{"formula": "ScYAlN3", "sg": "P3m1", "xc": "LDA", "lattice constant a [Å]": 3.155, "lattice constant c [Å]": 7.644, "density [g/cm³]": 5.113, "mean distance to the nearest neighbour [Å]": 2.192, "shortest distance between two atoms [Å]": 2.124}
{"formula": "rhombohedral CdZnSn2O6", "sg": "R3", "case": "bismuth incorporated on the tin sublattice (site 1 of 2), 1 out of 8", "xc": "PBEsol", "lattice constant a [Å]": 5.453, "lattice constant c [Å]": 14.40, "mean distance from the doped site to its 6 nearest neighbours [Å]": 2.232, "change in volume per atom [%]": 1.284}
{"formula": "rock salt MgO", "xc": "PBE", "lattice constant a [Å]": 4.247, "density [g/cm³]": 3.495, "mean distance to the nearest neighbour [Å]": 2.123, "mean distance from Mg to its 6 nearest neighbours [Å]": 2.123, "measured": "a = 4.212 Å (periclase), density 3.58 g/cm³ (magnesia)"}
{"formula": "orthorhombic In2PBr", "sg": "Pmn21", "case": "chlorine incorporated on the bromine sublattice, 1 out of 8", "xc": "PBE+D3(BJ)", "lattice constant a [Å]": 3.849, "lattice constant b [Å]": 11.06, "lattice constant c [Å]": 5.487, "mean distance from the doped site to its 2 nearest neighbours [Å]": 2.630, "change in volume per atom [%]": -1.287}
{"formula": "WMoO4", "sg": "Cmmm", "xc": "PBEsol", "lattice constant a [Å]": 6.954, "lattice constant b [Å]": 6.981, "lattice constant c [Å]": 2.687, "density [g/cm³]": 8.754, "mean distance to the nearest neighbour [Å]": 1.961, "shortest distance between two atoms [Å]": 1.945}
{"formula": "monoclinic ordered Ge1.5Si1.5N4", "sg": "Pm", "case": "oxygen incorporated on the nitrogen sublattice (site 3 of 8), 1 out of 16", "xc": "PBEsol", "lattice constant a [Å]": 7.830, "lattice constant b [Å]": 3.016, "lattice constant c [Å]": 7.875, "mean distance from the doped site to its 3 nearest neighbours [Å]": 1.836, "change in volume per atom [%]": 1.480}
{"formula": "monoclinic HfTiCSi", "sg": "Pm", "case": "gallium incorporated on the silicon sublattice (6-fold site), 1 out of 8", "xc": "PBEsol", "lattice constant a [Å]": 4.803, "lattice constant b [Å]": 3.183, "lattice constant c [Å]": 7.388, "mean distance from the doped site to its 6 nearest neighbours [Å]": 2.604, "change in volume per atom [%]": 0.408}
{"formula": "MgH4As2O8", "sg": "P-1", "case": "Si substituting for As (site 1 of 2), 1 in 4", "xc": "PBE", "lattice constant a [Å]": 5.507, "lattice constant b [Å]": 8.537, "lattice constant c [Å]": 8.988, "mean distance from the doped site to its 4 nearest neighbours [Å]": 1.639, "change in volume per atom [%]": 2.448}
{"formula": "rhombohedral AuGaAl", "sg": "R-3m", "xc": "PBEsol", "lattice constant a [Å]": 4.271, "lattice constant c [Å]": 20.93}
{"formula": "monoclinic In3Ga2AlP6", "sg": "Cm", "xc": "r2SCAN", "lattice constant a [Å]": 13.36, "lattice constant b [Å]": 4.014, "lattice constant c [Å]": 11.36}
{"formula": "FeB-type ZrSi", "xc": "PBEsol", "lattice constant a [Å]": 6.942, "lattice constant b [Å]": 3.774, "lattice constant c [Å]": 5.276, "measured": "a = 6.968, b = 3.778, c = 5.291 Å (diffraction, on the paper's own axes)"}
{"formula": "SrAg2", "case": "(110)-oriented film, slab thickness of about 8 Å", "xc": "PBE", "lattice constant a [Å]": 6.205, "lattice constant b [Å]": 6.205, "mean distance to the nearest neighbour [Å]": 2.959, "height between the outermost atoms [Å]": 7.439}
{"formula": "WMo3S6Se2", "sg": "Cm", "case": "Ta substituting for Mo (site 3 of 3), 1 in 6", "xc": "r2SCAN+D3(BJ)", "lattice constant a [Å]": 25.35, "lattice constant b [Å]": 3.228, "lattice constant c [Å]": 5.588, "mean distance from the doped site to its 6 nearest neighbours [Å]": 2.470, "change in volume per atom [%]": 0.474}
{"formula": "ZrN", "sg": "I4/mmm", "case": "C substituting for N, under -0.75% of biaxial strain in the (001) plane, 12.5% C", "xc": "PBE", "lattice constant a [Å]": 3.224, "lattice constant c [Å]": 4.631, "mean distance from the doped site to its 6 nearest neighbours [Å]": 2.274, "change in volume per atom [%]": 0.496}
{"formula": "NaLiTaNbO6", "sg": "R3", "case": "Pb substituting for Na, 1 in 4", "xc": "PBEsol", "lattice constant a [Å]": 5.417, "lattice constant c [Å]": 13.76, "mean distance from the doped site to its 6 nearest neighbours [Å]": 2.557, "change in volume per atom [%]": 2.812}
{"formula": "monoclinic HfZr5N6", "sg": "C2/m", "case": "carbon incorporated on the nitrogen sublattice (next to 6 Zr), 8.33% C substitution", "xc": "r2SCAN", "lattice constant a [Å]": 16.85, "lattice constant b [Å]": 3.242, "lattice constant c [Å]": 5.623, "mean distance from the doped site to its 6 nearest neighbours [Å]": 2.275, "change in volume per atom [%]": 0.739}
{"formula": "cubic Hf4CoIr3Sb4", "sg": "P-43m", "case": "tellurium incorporated on the antimony sublattice, 1 out of 8", "xc": "r2SCAN", "lattice constant a [Å]": 6.239, "mean distance from the doped site to its 10 nearest neighbours [Å]": 2.967, "change in volume per atom [%]": 0.331}
{"formula": "γ-LiAlO2", "xc": "PBEsol", "lattice constant a [Å]": 5.174, "lattice constant c [Å]": 6.264, "measured": "a = 5.169, c = 6.267 Å (γ)"}
{"formula": "Zn2SSe", "sg": "P-4m2", "case": "Te substituting for S, 1 in 8", "xc": "PBE", "lattice constant a [Å]": 3.983, "lattice constant c [Å]": 5.635, "mean distance from the doped site to its 4 nearest neighbours [Å]": 2.617, "change in volume per atom [%]": 2.452}
{"formula": "tetragonal Ba2HfRuO6", "sg": "P4/mmm", "case": "fluorine incorporated on the oxygen sublattice (next to 2 Ru), 16.7% F substitution", "xc": "r2SCAN", "remark": "not the ground state", "lattice constant a [Å]": 4.145, "lattice constant c [Å]": 8.209, "mean distance from the doped site to its 2 nearest neighbours [Å]": 2.101, "change in volume per atom [%]": 2.837}
{"formula": "trigonal TiMo3N4", "sg": "P-3m1", "case": "sulfur incorporated on the nitrogen sublattice (next to 3 Mo and 3 Ti), 25% S substitution", "xc": "LDA", "lattice constant a [Å]": 2.884, "lattice constant c [Å]": 11.74, "mean distance from the doped site to its 6 nearest neighbours [Å]": 2.406, "change in volume per atom [%]": 10.29}
{"formula": "tetragonal ordered Sn0.5Si0.5", "sg": "I-4m2", "xc": "PBE", "lattice constant a [Å]": 5.359, "lattice constant c [Å]": 3.043, "density [g/cm³]": 5.579, "mean distance to the nearest neighbour [Å]": 2.785, "shortest distance between two atoms [Å]": 2.785}
{"formula": "triclinic Cd3Zn2S3Te2", "sg": "P1", "xc": "PBEsol", "lattice constant a [Å]": 4.182, "lattice constant b [Å]": 7.129, "lattice constant c [Å]": 9.420, "density [g/cm³]": 5.306, "mean distance to the nearest neighbour [Å]": 2.468, "mean distance from Te to its 4 nearest neighbours [Å]": 2.734}
{"formula": "orthorhombic TiNbO4", "sg": "Cmmm", "xc": "PBEsol", "lattice constant a [Å]": 6.623, "lattice constant b [Å]": 6.761, "lattice constant c [Å]": 2.953, "density [g/cm³]": 5.143, "mean distance to the nearest neighbour [Å]": 1.981, "shortest distance between two atoms [Å]": 1.969}
{"formula": "monoclinic Ga2AlPAs2", "sg": "Cm", "case": "at a (001) biaxial strain of -1%, indices referred to the ordered structure's axes", "xc": "PBEsol", "lattice constant a [Å]": 12.98, "lattice constant b [Å]": 3.916, "lattice constant c [Å]": 5.629}
{"formula": "hexagonal SrInSn", "sg": "P63/mmc", "xc": "r2SCAN", "lattice constant a [Å]": 4.817, "lattice constant c [Å]": 18.88, "density [g/cm³]": 5.622, "mean distance to the nearest neighbour [Å]": 3.076, "mean distance from In to its 7 nearest neighbours [Å]": 3.152}
{"formula": "orthorhombic Bi2SO5", "sg": "Aem2", "xc": "PBE+D3(BJ)", "lattice constant a [Å]": 11.26, "lattice constant b [Å]": 16.27, "lattice constant c [Å]": 5.501}
{"formula": "trigonal Mo3CrN4", "sg": "P-3m1", "case": "indium incorporated on the chromium sublattice, 1 out of 4", "xc": "PBEsol", "lattice constant a [Å]": 2.832, "lattice constant c [Å]": 11.12, "mean distance from the doped site to its 6 nearest neighbours [Å]": 2.214, "change in volume per atom [%]": 3.038}
{"formula": "GaAl4P4As", "sg": "Cm", "case": "S substituting for P (site 2 of 4), 1 in 12", "xc": "PBE", "lattice constant a [Å]": 13.01, "lattice constant b [Å]": 3.934, "lattice constant c [Å]": 9.581, "mean distance from the doped site to its 4 nearest neighbours [Å]": 2.449, "change in volume per atom [%]": -0.522}
{"formula": "cubic Au2Bi", "sg": "Fd-3m", "xc": "PBE", "lattice constant a [Å]": 8.076, "measured": "a = 7.958 Å (maldonite (Cu2Mg type), 298 K, X-ray diffraction)"}
{"formula": "tetragonal ordered Ge0.5Si0.5O2", "sg": "I41md", "case": "indium incorporated on the germanium sublattice, 1 out of 6", "xc": "PBEsol", "lattice constant a [Å]": 6.160, "lattice constant c [Å]": 5.642, "mean distance from the doped site to its 6 nearest neighbours [Å]": 2.044, "change in volume per atom [%]": 3.385}
{"formula": "monoclinic GaAlO3", "case": "lead incorporated on the gallium sublattice, 16.7% Pb substitution", "xc": "PBE", "lattice constant a [Å]": 12.32, "lattice constant b [Å]": 3.036, "lattice constant c [Å]": 5.918, "mean distance from the doped site to its 4 nearest neighbours [Å]": 2.155, "change in volume per atom [%]": 4.893}